Computed values

LaCuPBr (R-3m) / r²SCAN+rVV10 shifted to the HSE06 gap / zero-frequency electronic refractive index 2.96 / electronic part of the relative permittivity (εel) 8.76 / optical constant n at 589 nm 3.75 / Δn (long-wavelength limit) 0.064 / optical anisotropy Δn (589 nm) 0.070 / direct absorption edge (α = 1 μm⁻¹) 1.79 eV
Rb₂Ag₂ZrSeS₃ (P1) / r²SCAN+rVV10 shifted to the HSE06 gap / zero-frequency electronic refractive index 2.22 / electronic part of the relative permittivity (εel) 4.91 / optical constant n at 589 nm 2.34 / Δn (long-wavelength limit) 0.064 / optical anisotropy Δn (589 nm) 0.075 / Abbe value 13
CaPbSiO₅ (C2/c) / r²SCAN shifted to the HSE06 gap / zero-frequency electronic refractive index 1.89 / electronic part of the relative permittivity (εel) 3.56 / optical constant n at 589 nm 1.93 / Δn (long-wavelength limit) 0.051 / optical anisotropy Δn (589 nm) 0.054 / Abbe value 26
Ba₂CaB₆O₁₂ (R-3) / r²SCAN shifted to the HSE06 gap / zero-frequency electronic refractive index 1.65 / electronic part of the relative permittivity (εel) 2.71 / optical constant n at 589 nm 1.66 / Δn (long-wavelength limit) 0.084 / optical anisotropy Δn (589 nm) 0.087 / Abbe value 69
silver hexafluorotantalate (R-3) / r²SCAN shifted to the HSE06 gap / zero-frequency electronic refractive index 1.54 / electronic part of the relative permittivity (εel) 2.36 / optical constant n at 589 nm 1.55 / Δn (long-wavelength limit) 0.019 / optical anisotropy Δn (589 nm) 0.021 / Abbe value 49
Ca₂RuP₄ (P2₁/c) / r²SCAN shifted to the HSE06 gap / zero-frequency electronic refractive index 3.59 / electronic part of the relative permittivity (εel) 12.9 / optical constant n at 589 nm 3.72 / Δn (long-wavelength limit) 0.490 / optical anisotropy Δn (589 nm) 0.391 / direct absorption edge (α = 1 μm⁻¹) 1.15 eV
FeRhF₆ (P-31c) / r²SCAN+U shifted to the HSE06 gap / zero-frequency electronic refractive index 1.79 / electronic part of the relative permittivity (εel) 3.19 / optical constant n at 589 nm 1.85 / Δn (long-wavelength limit) 0.044 / optical anisotropy Δn (589 nm) 0.059 / Abbe value 14
Fr₃Ca₂Cl₇ (I4/mmm) / r²SCAN+rVV10 shifted to the HSE06 gap / zero-frequency electronic refractive index 1.66 / electronic part of the relative permittivity (εel) 2.77 / optical constant n at 589 nm 1.68 / Δn (long-wavelength limit) 0.004 / optical anisotropy Δn (589 nm) 0.004 / Abbe value 48
Cs₃Mg₂PuCl₉ (P-3m1) / r²SCAN+rVV10 shifted to the HSE06 gap / zero-frequency electronic refractive index 1.79 / electronic part of the relative permittivity (εel) 3.19 / optical constant n at 589 nm 1.98 / Δn (long-wavelength limit) 0.013 / optical anisotropy Δn (589 nm) 0.139 / direct absorption edge (α = 1 μm⁻¹) 1.72 eV
CdIn2UCl8 (P2/m) / r²SCAN+U shifted to the HSE06 gap / zero-frequency electronic refractive index 1.87 / electronic part of the relative permittivity (εel) 3.51 / optical constant n at 589 nm 1.95 / Δn (long-wavelength limit) 0.099 / optical anisotropy Δn (589 nm) 0.102 / direct absorption edge (α = 1 μm⁻¹) 2.82 eV
Y₄N₂Te₂S (C2/m) / r²SCAN shifted to the HSE06 gap / zero-frequency electronic refractive index 2.83 / electronic part of the relative permittivity (εel) 8.01 / optical constant n at 589 nm 2.83 / Δn (long-wavelength limit) 0.249 / optical anisotropy Δn (589 nm) 0.689 / direct absorption edge (α = 1 μm⁻¹) 1.11 eV
Mn₄B₂S₆O₂₅ (P-3) / r²SCAN+U shifted to the HSE06 gap / zero-frequency electronic refractive index 1.63 / electronic part of the relative permittivity (εel) 2.65 / optical constant n at 589 nm 1.64 / Δn (long-wavelength limit) 0.021 / optical anisotropy Δn (589 nm) 0.022 / Abbe value 74
potassium chlorate phase II (R3m) / r²SCAN shifted to the HSE06 gap / zero-frequency electronic refractive index 1.61 / electronic part of the relative permittivity (εel) 2.58 / optical constant n at 589 nm 1.62 / Δn (long-wavelength limit) 0.169 / optical anisotropy Δn (589 nm) 0.178 / Abbe value 56; vs measured: KClO3 (P21/m): size of the birefringence = 0.115 (at 589 nm); KClO3 (monoclinic, P21/m): refractive index = 1.409 (at 589 nm, lower of two listed indices)
Ac₂NSBr (C2/m) / r²SCAN+rVV10 shifted to the HSE06 gap / zero-frequency electronic refractive index 2.25 / electronic part of the relative permittivity (εel) 5.08 / optical constant n at 589 nm 2.36 / Δn (long-wavelength limit) 0.094 / optical anisotropy Δn (589 nm) 0.133 / direct absorption edge (α = 1 μm⁻¹) 2.99 eV
RbGdSe₂ (P6₃/mmc) / r²SCAN+rVV10 shifted to the HSE06 gap / zero-frequency electronic refractive index 2.29 / electronic part of the relative permittivity (εel) 5.22 / optical constant n at 589 nm 2.44 / Δn (long-wavelength limit) 0.112 / optical anisotropy Δn (589 nm) 0.161 / Abbe value 9.9
Sr₂SiSe₄ (Pnma) / r²SCAN+rVV10 shifted to the HSE06 gap / zero-frequency electronic refractive index 2.14 / electronic part of the relative permittivity (εel) 4.57 / optical constant n at 589 nm 2.23 / Δn (long-wavelength limit) 0.027 / optical anisotropy Δn (589 nm) 0.033 / Abbe value 17
BaFe₂F₈ (C2) / r²SCAN+U shifted to the HSE06 gap / zero-frequency electronic refractive index 1.57 / electronic part of the relative permittivity (εel) 2.45 / optical constant n at 589 nm 1.58 / Δn (long-wavelength limit) 0.023 / optical anisotropy Δn (589 nm) 0.025 / Abbe value 43
Ba₂GeSe₄ (P2₁/m) / r²SCAN+rVV10 shifted to the HSE06 gap / zero-frequency electronic refractive index 2.38 / electronic part of the relative permittivity (εel) 5.67 / optical constant n at 589 nm 2.55 / Δn (long-wavelength limit) 0.060 / optical anisotropy Δn (589 nm) 0.095 / direct absorption edge (α = 1 μm⁻¹) 2.40 eV
tuite (tricalcium phosphate) / r²SCAN shifted to the HSE06 gap / zero-frequency electronic refractive index 1.72 / electronic part of the relative permittivity (εel) 2.94 / optical constant n at 589 nm 1.73 / Δn (long-wavelength limit) 0.016 / optical anisotropy Δn (589 nm) 0.016 / Abbe value 71; vs measured: refractive index = 1.706 (at 589 nm, along c, immersion method); Ca3(PO4)2 (α, P21/c): size of the birefringence = 0.003
K₂Tl₄O₇ (P-31m) / r²SCAN shifted to the HSE06 gap / zero-frequency electronic refractive index 2.29 / electronic part of the relative permittivity (εel) 5.23 / optical constant n at 589 nm 2.45 / Δn (long-wavelength limit) 0.113 / optical anisotropy Δn (589 nm) 0.239 / direct absorption edge (α = 1 μm⁻¹) 1.38 eV
Li₅PuO₅ (C2/m) / r²SCAN shifted to the HSE06 gap / zero-frequency electronic refractive index 1.86 / electronic part of the relative permittivity (εel) 3.45 / optical constant n at 589 nm 1.90 / Δn (long-wavelength limit) 0.063 / optical anisotropy Δn (589 nm) 0.070 / Abbe value 28
FrTl₂F₇ (Cmmm) / r²SCAN shifted to the HSE06 gap+SOC / zero-frequency electronic refractive index 1.65 / electronic part of the relative permittivity (εel) 2.71 / optical constant n at 589 nm 1.67 / Δn (long-wavelength limit) 0.022 / optical anisotropy Δn (589 nm) 0.025 / Abbe value 32
Rb₂MgO₂ (Ibam) / r²SCAN shifted to the HSE06 gap / zero-frequency electronic refractive index 1.69 / electronic part of the relative permittivity (εel) 2.86 / optical constant n at 589 nm 1.72 / Δn (long-wavelength limit) 0.016 / optical anisotropy Δn (589 nm) 0.018 / Abbe value 34
CsRbHCl (R3m) / r²SCAN+rVV10 shifted to the HSE06 gap / zero-frequency electronic refractive index 1.60 / electronic part of the relative permittivity (εel) 2.57 / optical constant n at 589 nm 1.63 / Δn (long-wavelength limit) 0.004 / optical anisotropy Δn (589 nm) 0.005 / Abbe value 28